compound  symmetry  case  measured  method  remark  mean atomic volume [Å^3/atom]
Ru2CoSn  F-43m  -  -  r2SCAN  doubtful  15.0
tetragonal NaPbSeF  P4/nmm  -  -  optB88-vdW  -  21.9
hexagonal Ba<sub>5</sub>Ga<sub>5</sub>Sn  P-6m2  under biaxial strain of -1.2% in the (0001) plane  -  PET-OMat-S (machine-learned potential)  -  31.5
C8H6O4S2W  P-1  at 3 GPa  C8H6O4S2W (P-1) at ambient pressure: volume = 13.60 Å³/atom (100 K, diffraction)  HSE06+D3  -  11.4
tetragonal Nb<sub>5</sub>V<sub>2</sub>  I4/mmm  -  -  PBEsol  -  16.2
Ba2ZnS3  Pnma  -  volume = 26.74 Å³/atom (diffraction)  HSE06  -  26.9
PdZnC4N4  P42/mcm  at 3 GPa  -  r2SCAN  -  17.0
monoclinic Ta<sub>2</sub>Nb<sub>2</sub>C<sub>5</sub>  Cm  under biaxial strain of +2.4% in the (001) plane  -  r2SCAN  -  12.5
RuO4  C2/c  at 1.5 GPa  -  LDA  -  12.6
MgAu2F12  P-4m2  at 1.5 GPa  -  r²SCAN+D3(BJ)  -  14.3
tetragonal Mg<sub>3</sub>Y<sub>4</sub>Ag  P4/mmm  under biaxial strain of -0.5% in the (110) plane  -  PET-OMat-S (machine-learned potential)  -  26.3
monoclinic Si<sub>2</sub>Te<sub>5</sub>  C2/m  -  -  PBEsol  doubtful: it relaxed to a cell whose proportions differ from the given one's by over 8%  29.7
antiperovskite Na<sub>3</sub>SeH  -  -  -  MS2  -  18.1
cubic BaRhSi  P2<sub>1</sub>3  -  -  PET-OMat-S (machine-learned potential)  -  24.8
Sr₂CaPBi  P4/mmm  -  -  TM  -  35.3
C2HCl5  Pnma  at 0.5 GPa  -  r²SCAN+D3(BJ)  -  20.2
tetragonal Pt<sub>5</sub>NiPdSi<sub>2</sub>  I-4m2  -  -  PBEsol  -  15.6
tetragonal ReNi<sub>4</sub>  I4/m  -  -  HSE06  -  11.1
tetragonal Hf<sub>2</sub>Ta<sub>5</sub>  I4/mmm  -  -  r2SCAN  -  19.3
monoclinic AgCuZn<sub>4</sub>  C2/m  -  -  PET-OMat-S (machine-learned potential)  -  14.7
orthorhombic Ta<sub>6</sub>HfRu  Pmmm  -  -  PBEsol  -  17.4
orthorhombic ZrTa<sub>2</sub>Ti<sub>3</sub>Sn<sub>3</sub>  Amm2  -  -  PET-MAD-S 1.6 (machine-learned potential)  -  19.6
Mo5Ru2  C2/m  -  -  PET-OMat-S (machine-learned potential)  -  15.3
KAuH3  I4/mmm  -  -  HSEsol  -  14.0
delafossite PdCoO<sub>2</sub>  -  -  -  MACE-MPA-0 (machine-learned potential)  -  11.0
cubic La<sub>2</sub>SbSe  Fd-3m  -  -  PET-OMat-S (machine-learned potential)  -  31.7
hexagonal CuAg<sub>6</sub>Sb<sub>2</sub>  P-62m  -  -  PBEsol  -  18.9
VCrMo2C2N2  P-3m1  -  -  MACE-MPA-0 (machine-learned potential)  -  9.5
rhombohedral Ti<sub>3</sub>MoIr<sub>4</sub>  R-3m  -  -  PBEsol  -  14.8
orthorhombic FeMnPtAu<sub>5</sub>  Pmm2  -  -  PBEsol  -  15.8
Y2Pt10Cd3Ga  Amm2  -  -  r2SCAN  -  17.0
CaMoSe₄  I4₁/a  -  -  PBEsol  -  26.6